Simulation summary

CdSnAs2 in No. 166, (11-20) surface plane, 4.0-Å-thick slab by DFT-LDA -> electron affinity 4.22 eV; vs observed: CdSnAs2 (I-42d): electron affinity = 4.9 eV
ordered In0.8Al0.2P in No. 160, (11-20) surface plane, 4.1-Å-thick slab by DFT (PBEsol) -> electron affinity 3.71 eV
HfSnS3Se in Cm, sheet, 2 layers by PBE+D3(BJ) (remark: doubtful) -> electron affinity 6.07 eV
Al3Se2S, isolated sheet by DFT (PBE) -> electron affinity 3.93 eV
GeSi2 in No. 156, (11-20) surface plane, 7.8-Å-thick slab passivated with hydrogen by DFT (PBE) -> electron affinity 3.42 eV
AgAlCl4 in No. 12, isolated sheet, number of layers: 1 by PBE+D3(BJ) -> electron affinity 3.21 eV
CoAlO3 in R-3, (11-20) surface, 7.2 Å film by PBE+U -> electron affinity 5.55 eV
Li2O in Fm-3m, (111) surface, 7.9 Å film by DFT (PBEsol) -> electron affinity 0.93 eV
SnPtS2Se2, isolated sheet by rev-vdW-DF2 -> electron affinity 4.83 eV
3R-WS2 in No. 160, isolated sheet, number of layers: 1 by LDA+SOC -> electron affinity 4.17 eV
KH2N in No. 138, (100) surface plane, 9.9-Å-thick slab by r2SCAN meta-GGA -> electron affinity 1.29 eV
2H-MoTe2, isolated sheet, thickness of 3 layers by optB88-vdW -> electron affinity 4.08 eV; vs observed: MoTe2 (P63/mmc): electron affinity = 4.14 eV (film, 5.6 nm, UPS valence edge combined with the Tauc gap)
zinc-blende GaP in F-43m, (110) surface, 17.3 Å film by HSE06@PBE -> electron affinity 4.03 eV; vs observed: electron affinity = 3.74 eV ((110) face, photoemission ionisation energy less the band gap)
MgSiO3 in No. 12, (001) surface plane, 16.5-Å-thick slab by DFT (PBEsol) -> electron affinity 3.31 eV
Si2N2O, (110)-oriented film, ≈9 Å thick, N → Sb substitution at the outermost N sites by HSE06@PBE -> electron affinity 4.13 eV
MgO, (110)-oriented film, with a thickness of about 14 Å by DFT (PBE) -> electron affinity 2.58 eV